crystal	case	method	remark	highest zone-center phonon [cm-1]	experiment
C40 CrSi$_{2}$	-2.4% uniaxial strain along [0001]	DFT (r2SCAN)	without LO-TO splitting	512	unstrained CrSi2 (P6422): highest zone-centre phonon = 456 cm⁻¹ (single crystal, 295 K, circularly polarised Raman)